{"compound": "Pd₂Pt₅P₂", "space_group": "P-1, #2", "method": "r2SCAN", "nearest neighbours (Pt–P) [Å]": 2.33, "nearest neighbours (Pd–P) [Å]": 2.39}
{"compound": "SnSe", "space_group": "I4mm, #107", "method": "r2SCAN+rVV10 shifted to the HSE06 gap", "refractive index at 589 nm (across c)": 5.24, "refractive index at 589 nm (along c)": 5.19, "experiment": "SnSe (Pnma): refractive index 3.8 (at 589 nm); SnSe (orthorhombic distorted rock salt, Pnma): refractive index 3.9 (300 K)"}
{"compound": "KNaZnCl4", "space_group": "P21/m", "method": "r2SCAN+rVV10", "quadrupole coupling size (Na) [MHz]": 1.05, "highest NQR line (Na) [MHz]": 0.595, "field gradient Vzz (Zn) [×10²¹ V/m²]": 1.58, "field gradient's asymmetry (Zn)": 0.76, "quadrupole coupling size (Zn) [MHz]": 4.67, "highest NQR line (Zn) [MHz]": 1.29}
{"compound": "filled skutterudite YbCo₄P₁₂", "method": "r2SCAN", "reflectance (450 nm) [%]": 49, "reflectance (550 nm) [%]": 44, "reflectance (633 nm) [%]": 39, "reflectance (650 nm) [%]": 37}
{"compound": "In₂Ta₂NbS₆", "space_group": "R32, #155", "method": "r2SCAN", "field gradient Vzz (In) [×10²¹ V/m²]": -5.65, "field gradient's asymmetry (In)": 0.00, "quadrupole coupling size (In) [MHz]": 105, "highest NQR line (In) [MHz]": 17.6, "field gradient Vzz (Ta) [×10²¹ V/m²]": -7.36, "field gradient's asymmetry (Ta)": 0.00}
{"compound": "Ce₂O(AsO₄)₂", "space_group": "Cmce, #64", "method": "HSE06", "calculated least direct gap [eV]": 3.81, "calculated band gap with spin-orbit coupling [eV]": 3.72}
{"compound": "Mg₆AgZn₂", "space_group": "P-3m1, #164", "method": "r2SCAN", "width of hyperbolic range [eV]": 0.00, "mean interband ε2 from 800 to 2500 nm": 66}
{"compound": "CaPd₉Sn₂", "space_group": "P4/mmm, #123", "method": "r2SCAN", "states at Fermi level with spin-orbit coupling [per eV per atom]": 0.48}
{"compound": "LaYMn₂Si₂C", "space_group": "Cm, #8", "method": "r2SCAN", "elastic constant (C46) [GPa]": 3.8}
{"compound": "C6H4Br2S", "space_group": "P21/c", "method": "r2SCAN+rVV10", "volume [Å³ per atom]": 13.9, "experiment": "volume 14.62 Å³/atom (173 K, diffraction)"}
{"compound": "Sr₃LaV₄O₁₂", "space_group": "I4/m, #87", "method": "r2SCAN+U", "largest spin moment within a sphere [μB]": 0.94, "best other order less best altermagnet [meV per magnetic atom]": -36}
{"compound": "PdCu₅Au₆", "space_group": "Immm, #71", "method": "r2SCAN", "permittivity at 633 nm (ε1)": -9.5, "permittivity at 633 nm (ε2)": 11}